Q: What does PBEsol give for nickel trialuminide (NiAl3) (space group Pmmm, #47) (-1.6% biaxial strain in the (010) plane)?
A: The mean atomic volume is 13.6 Å³ per atom.

Task: estimate the PET-OMat-S (machine-learned potential) result for Fe2NiZnC (space group P4/mmm, #123).
Answer: mean atomic volume 10.6 Å³ per atom

Q: What does r2SCAN+rVV10 give for FeGe2F6 (space group P-1, #2) (-3% biaxial strain in the (001) plane)?
A: The mean atomic volume is 14.6 Å³ per atom.

Q: What does r2SCAN give for ZnGaNO (space group Pca21, #29) (+1.5% uniaxial strain along [100])?
A: The mean atomic volume is 11.7 Å³ per atom.

Q: What does MACE-MPA-0 (machine-learned potential) give for Fe3In2B2 (space group Cmmm, #65)?
A: The mean atomic volume is 12.2 Å³ per atom.

Task: estimate the SOGGA result for TlSe-type InGaTe2 (space group I4/mcm) (-3% biaxial strain in the (100) plane).
Answer: mean atomic volume 26.6 Å³ per atom

Experimentally, unstrained UO2Br (Cmcm) has a volume of 20.63 Å³/atom (diffraction).
Task: estimate the vdW-DF2 result for UO2Br (space group Cmcm) (+0.8% uniaxial strain along [100]).
Answer: mean atomic volume 22.6 Å³ per atom

In the lab, SeO2 (P42/mbc) shows a volume of 14.75 Å³/atom (286 K, diffraction).
Task: estimate the PBEsol result for selenium(IV) oxide (SeO2) (space group Fdd2, #43).
Answer: mean atomic volume 13.9 Å³ per atom

Task: estimate the PBEsol result for Hg2Zn2SeTe3 (space group P3m1).
Answer: mean atomic volume 29.9 Å³ per atom

Q: What does PBEsol give for FeCoPt2Ni2 (space group P-6m2, #187)?
A: The mean atomic volume is 12.3 Å³ per atom.

Q: What does PBEsol give for Cr5W4 (space group P-3m1, #164)?
A: The mean atomic volume is 13.3 Å³ per atom.

Task: estimate the r2SCAN result for Ba4ZrSn2RuO12 (space group R-3m, #166).
Answer: mean atomic volume 15.0 Å³ per atom

As measured, HgO (Imm2) has a volume of 16.13 Å³/atom (diffraction).
Task: estimate the PET-OMat-S (machine-learned potential) result for mercury(II) oxide (HgO) (space group R3m, #160).
Answer: mean atomic volume 18.6 Å³ per atom

Task: estimate the PET-OMAD-S (machine-learned potential) result for W2Si (space group P-31m).
Answer: mean atomic volume 17.4 Å³ per atom

In the lab, SrTiO3 (Pm-3m) shows a volume of 11.85 Å³/atom (diffraction).
Q: What does rigid-ion Morse (force field) give for cubic perovskite STO?
A: The mean atomic volume is 12.1 Å³ per atom.

Task: estimate the PBEsol result for BaRuGeO6 (space group P312, #149).
Answer: mean atomic volume 14.3 Å³ per atom

Q: What does HSE06 give for ordered CaS0.8Se0.2 (space group C2/m, #12)?
A: The mean atomic volume is 23.8 Å³ per atom.

Experimentally, unstrained Ca3SnO (Pm-3m) has a volume of 22.59 Å³/atom (diffraction).
Q: What does PBEsol+D3(BJ) give for antiperovskite Ca3SnO (space group Pm-3m) (+1.5% biaxial strain in the (110) plane)?
A: The mean atomic volume is 21.3 Å³ per atom.

Q: What does r2SCAN give for Nb2V3Mo (space group R-3m, #166) (-1% biaxial strain in the (0001) plane)?
A: The mean atomic volume is 15.4 Å³ per atom.

Q: What does PBEsol give for AuAgBr5 (space group C2/m, #12) (remark: doubtful: the cells may differ in a second way, such as a distortion that only some of them made, so their differences needn't come from the stated change)?
A: The mean atomic volume is 31.6 Å³ per atom.

Task: estimate the HSE06 result for V6MnCo (space group Cmmm, #65) (+0.75% biaxial strain in the (010) plane).
Answer: mean atomic volume 12.2 Å³ per atom

Q: What does MACE-MPA-0 (machine-learned potential) give for La2Mn2Al2C (space group C2/m, #12)?
A: The mean atomic volume is 19.6 Å³ per atom.

Q: What does PET-OMat-S (machine-learned potential) give for aluminum monosulfide (AlS) (space group I4/mmm, #139)?
A: The mean atomic volume is 17.5 Å³ per atom.

Task: estimate the HSE06 result for TaCo (space group Immm, #71).
Answer: mean atomic volume 14.1 Å³ per atom